Q: What does PBEsol give for Ba2 Ca1 Sr1 (Pmmm) (remark: without LO-TO splitting)?
A: The ω_max(Γ) is 118 cm-1.

Q: What does PBEsol give for Ca2 Si1 Te4 (I-42m) (remark: without LO-TO splitting)?
A: The ω_max(Γ) is 364 cm-1.

Task: estimate the r2SCAN result for Be1 Mg3 S4 (I-42m) (remark: without LO-TO splitting).
Answer: ω_max(Γ) 489 cm-1

Task: estimate the PBEsol result for NaAg2Cl3 (I4/mmm) (remark: without LO-TO splitting).
Answer: ω_max(Γ) 198 cm-1

Task: estimate the r2SCAN result for Cd1 O3 Sn1 (P2_1/m) (-1.5% uniaxial strain along [010]) (remark: without LO-TO splitting).
Answer: ω_max(Γ) 683 cm-1

Task: estimate the N12 result for Al1 As3 Bi3 In5 (P3m1) (-3% uniaxial strain along [11-20]) (remark: without LO-TO splitting).
Answer: ω_max(Γ) 338 cm-1

Q: What does PET-MAD-S 1.6 (machine-learned potential) give for Al6PAs2Sb3 (P3m1) (remark: without LO-TO splitting)?
A: The ω_max(Γ) is 419 cm-1.

Q: What does HSE06 give for Bi1 Ti2 (I4/mmm) (+3% biaxial strain in the (100) plane) (remark: without LO-TO splitting)?
A: The ω_max(Γ) is 279 cm-1.

Q: What does rVV10 give for In2 S4 Te1 (C2/m) (-0.75% biaxial strain in the (001) plane) (remark: without LO-TO splitting)?
A: The ω_max(Γ) is 327 cm-1.

Measurements on NaBr (Fm-3m) find a highest zone-centre phonon of 135 cm⁻¹ (film, far-infrared transmission).
Task: estimate the PBEsol result for rock-salt NaBr (Fm-3m) (+2% uniaxial strain along [110]) (remark: without LO-TO splitting).
Answer: ω_max(Γ) 142 cm-1

Task: estimate the PBEsol result for ReO3-type CaHfF6 (remark: doubtful: two programs disagree under PBEsol; without LO-TO splitting).
Answer: ω_max(Γ) 631 cm-1

Task: estimate the PBEsol result for V3Al (P4/mmm) (-2.4% biaxial strain in the (100) plane) (remark: without LO-TO splitting).
Answer: ω_max(Γ) 350 cm-1

Task: estimate the PBEsol result for Pt2 Ta1 (Cmcm) (-0.75% uniaxial strain along [100]) (remark: without LO-TO splitting).
Answer: ω_max(Γ) 183 cm-1

Task: estimate the HSE06 result for La4 N2 Se3 (C2/c) (remark: without LO-TO splitting).
Answer: ω_max(Γ) 531 cm-1

Q: What does PBEsol give for Nb1 Pd1 S2 (R-3m) (remark: without LO-TO splitting)?
A: The ω_max(Γ) is 475 cm-1.

Q: What does PBEsol give for Pt1 Ru2 Ti1 (P4/mmm) (remark: without LO-TO splitting)?
A: The ω_max(Γ) is 225 cm-1.

Task: estimate the PBEsol result for Cd1 Hg1 S1 Se1 (P6_3mc) (on the lattice of HgZnSSe) (remark: without LO-TO splitting).
Answer: ω_max(Γ) 322 cm-1

Task: estimate the HSE06 result for S1 Sc2 Se1 (P6_3/mmc) (remark: without LO-TO splitting).
Answer: ω_max(Γ) 368 cm-1

Q: What does PBEsol give for Ag1 Ge1 S4 Sc1 (I-4) (remark: without LO-TO splitting)?
A: The ω_max(Γ) is 372 cm-1.

Q: What does PET-OMAD-S (machine-learned potential) give for Al1 Ga1 S2 Se1 (Cm) (-0.5% biaxial strain in the (100) plane) (remark: without LO-TO splitting)?
A: The ω_max(Γ) is 484 cm-1.

Q: What does PET-OMat-S (machine-learned potential) give for Cd1 Pb2 S4 Sn1 (R-3m) (remark: without LO-TO splitting)?
A: The ω_max(Γ) is 239 cm-1.

Task: estimate the PBEsol result for Hf1 Ir1 Li1 Si1 (F-43m) (remark: without LO-TO splitting).
Answer: ω_max(Γ) 433 cm-1

Task: estimate the PET-OMAD-S (machine-learned potential) result for NbTi2Mo3 (Amm2) (remark: without LO-TO splitting).
Answer: ω_max(Γ) 269 cm-1

Q: What does HSE06 give for L10 NiPd (remark: without LO-TO splitting)?
A: The ω_max(Γ) is 226 cm-1.